[HSE06] orthorhombic Zr6FeCd5 (Immm, orthorhombic), at 6 GPa: volume = 19.6 Å³/atom
[MS2] cubic MoPd (Pm-3m, cubic) (remark: doubtful: it includes the strain energy of another functional's geometry): formation energy = 0.48 eV/atom
[HSEsol] tetragonal SrCuMnGe2 (I-4m2, tetragonal), under uniaxial strain of +1% in the [001] direction (remark: doubtful): volume = 19.3 Å³/atom
[r2SCAN+D3(BJ)] SeO3 (Cmcm), at 4 GPa (remark: doubtful): hole mass (harmonic mean over directions) = 2.172 m_e
[HSE06+BSE] scheelite strontium tungstate: binding energy of the lowest direct exciton = 1.858 eV, energy of the lowest bright exciton = 4.588 eV, refractive index at 589 nm with excitons = 1.938 [experimental value: refractive index 1.8719 (at 589 nm, along c)]
[r2SCAN] BaVCoP2 (I-4m2), at 1.5 GPa: lattice constant a = 3.840 Å, lattice constant c = 12.84 Å, density = 5.423 g/cm³, mean distance to the nearest neighbour = 2.510 Å, shortest distance from Ba to its first shell of neighbours = 3.335 Å, longest distance from Ba to its first shell of neighbours = 3.840 Å
[PBEsol] rhombohedral Fe3Cu4 (R3, rhombohedral), biaxial ε∥ = +1.5%, (10-10) plane: lattice constant c = 6.261 Å, density = 8.763 g/cm³, mean distance to the nearest neighbour = 2.459 Å, shortest distance from Cu to its first shell of neighbours = 2.477 Å, longest distance from Cu to its first shell of neighbours = 2.572 Å, strain normal to the (10-10) plane = -1.087 %
[LDA] monoclinic Li2Ga2SiS6 (Cc, monoclinic): electron effective mass = 0.44 m_e
[PBEsol] Sr4Ca2SnGeTe8 (C2/m): formation energy = -1.28 eV/atom
[r2SCAN] chalcopyrite silver gallium telluride, at 0.5 GPa: volume = 30.3 Å³/atom [experimental value: AgGaTe2 (I-42d) at ambient pressure: volume 29.51 Å³/atom (diffraction)]
[LDA] ScVIr6 (P4/mmm), +0.75% shear strain between [100] and [001]: density of states within about 0.2 eV of the Fermi level = 0.782 states/eV per atom
[PET-OMAD-S (machine-learned potential)] orthorhombic GaIn3P2Sb2 (Amm2, orthorhombic): lowest optical phonon at the zone centre (negative if imaginary) = 33.43 cm⁻¹
[PET-MAD-S 1.6 (machine-learned potential)] orthorhombic TaNb2SiGe (Pmc2_1, orthorhombic): formation energy = -0.58 eV/atom
[PBEsol] hexagonal MnCo7 (P-6m2, hexagonal) (remark: doubtful): elastic constant C44 = 115.5 GPa, Poisson's ratio (Hill average) = 0.262, longitudinal speed of sound in a polycrystal = 6.512 km/s, transverse speed of sound in a polycrystal = 3.700 km/s, elastic Debye temperature = 562.7 K
[M06-SX] monoclinic Sn2Cd3SeTe4 (Cm, monoclinic): computed smallest direct gap = 1.648 eV
[LDA] tetragonal Ta4AlSn (I422, tetragonal): volume = 17.5 Å³/atom
[PBEsol] Mn2FePtCo2 (P4mm): density of states within about 0.2 eV of the Fermi level = 0.824 states/eV per atom, spin polarisation near the Fermi level = 16.53 %, largest spin moment on one atom = 3.330 μB, magnetocrystalline anisotropy (positive for an easy axis) = 0.368 meV/atom, magnetocrystalline anisotropy per volume (positive for an easy axis) = 4.859 MJ/m³, orbital moment of the most magnetic element = 0.017 μB
[r2SCAN] cubic CrMg6 (Fm-3m, cubic) (remark: not the ground state): volume = 23.3 Å³/atom
[PET-MAD-S 1.6 (machine-learned potential)] tetragonal Zr4PtIn2Ga (I4mm, tetragonal): transverse speed of sound in a polycrystal = 2.003 km/s, elastic Debye temperature = 245.6 K
[HSE06] monoclinic CrIBr2 (C2, monoclinic), alternating spin-up and spin-down (100) planes: largest spin moment on one atom = 3.062 μB
[v2-sregTM] rhombohedral Zr2Ti2CN3 (R3m, rhombohedral), under uniaxial strain of +2.4% in the [0001] direction: density of states within about 0.2 eV of the Fermi level = 0.350 states/eV per atom
[r2SCAN+rVV10] triclinic C14H12CoN2O10 (P-1, triclinic), at 4 GPa: lattice constant a = 4.728 Å, lattice constant b = 6.061 Å, lattice constant c = 11.61 Å, density = 2.279 g/cm³, mean distance to the nearest neighbour = 1.169 Å, shortest distance from Co to its first shell of neighbours = 2.060 Å
[r2SCAN] cubic CrNi2Sn (Pm-3m, cubic) (remark: not the ground state): magnetic moment = 0.69 μB/atom
[SCAN] Ti5TaRu6 (Cmmm), -3% biaxial strain in the (100) plane: density of states within about 0.4 eV of the Fermi level = 0.410 states/eV per atom
[HSE06] chalcopyrite zinc germanium phosphide (I-42d, tetragonal), under uniaxial strain of +2% in the [110] direction: volume = 20.3 Å³/atom [experimental value: unstrained ZnGeP2 (I-42d): volume 20.05 Å³/atom (diffraction)]
[HSE06] monoclinic Cu6Si2O7 (P2/c, monoclinic): computed smallest direct gap = 1.883 eV
[r2SCANh] triclinic BaSi7P10 (P1, triclinic): computed band gap = 1.46 eV
[LDA] MgCr5Te8 (F-43m): computed band gap = 0.00 eV
[HSE06] tetragonal Co2PtPd (P4/nmm, tetragonal): density of states within about 0.2 eV of the Fermi level = 0.316 states/eV per atom, spin polarisation near the Fermi level = -26.46 %, largest spin moment on one atom = 2.352 μB
[DD-r2SCANH] NbF5 (P4/n), at 6 GPa: computed band gap = 9.41 eV
[HISS] ScRhGe (P-62m), -1.6% uniaxial strain along [11-20]: computed band gap = 0.00 eV
[PBEsol] rhombohedral RaMoF6 (R-3m, rhombohedral): volume = 15.5 Å³/atom